First-principles data

| crystal | symmetry | case | functional | remark | result | observed |
|---|---|---|---|---|---|---|
| Ge2 Ni1 Pd1 | P2<sub>1</sub>/m, no. 11 | +1.5% (001) biaxial strain | LDA | - | average volume per atom 14 Å^3/atom | - |
| Pb1 Te2 Zn1 | P3m1, no. 156 | - | PBE+D3 | without LO-TO splitting | top zone-centre optical mode 191 cm^-1 | - |
| orthorhombic TiNiSi | Pnma | +2% biaxial strain in the (001) plane | PET-OMAD-S (machine-learned potential) | - | E<sub>strain</sub> 9.644 meV per atom; average in-plane stress (tensile positive) 5.835 GPa | - |
| Ge1 Se1 Sn1 Te1 | R3m, no. 160 | - | PBE | doubtful | electron band mass 0.33 mₑ | - |
| Cs1 F2 I1 Pb1 | Pmmm, no. 47 | - | PET-MAD-S 1.6 (machine-learned potential) | - | average volume per atom 31 Å^3/atom | - |
| Hf1 O9 Pb3 Ti2 | P4/mmm, no. 123 | - | PBEsol | without LO-TO splitting | top zone-centre optical mode 743 cm^-1 | - |
| WAg | Pm-3m | - | PBEsol | - | calculated bandgap energy 0.0 eV | - |
| Se | P3<sub>1</sub>21, no. 152 | - | MACE-MPA-0+D3(BJ) (machine-learned potential) | doubtful: it relaxed to a cell whose proportions differ from the given one's by over 8% | average volume per atom 29 Å^3/atom | volume 27.26 Å³/atom (diffraction) |
| Al10 Co1 Mo1 | R-3, no. 148 | ε_[1-100] = -1.5%, uniaxial | MACE-MPA-0 (machine-learned potential) | - | E<sub>strain</sub> 1.389 meV per atom; uniaxial stress σ (positive in tension) -2.054 GPa | - |
| Al2 La1 Lu1 O6 | P-3m1, no. 164 | under 12 GPa pressure | r2SCAN | - | ΔV/V -5.921 % | - |
| Ga1 Hg4 O8 V1 | F222, no. 22 | +1.8% shear deformation between [001] and [010] | PBE+D3(BJ) | - | average nearest-neighbor distance ⟨d<sub>NN</sub>⟩ 1.888 Å; minimum first-shell coordination distance d<sub>min</sub> of O 1.724 Å; longest O bond length in the first coordination shell 2.076 Å | - |
| Sc4AlN5 | R-3m | - | SevenNet-l3i5+D3(BJ) (machine-learned potential) | without LO-TO splitting | top zone-centre optical mode 764 cm^-1 | - |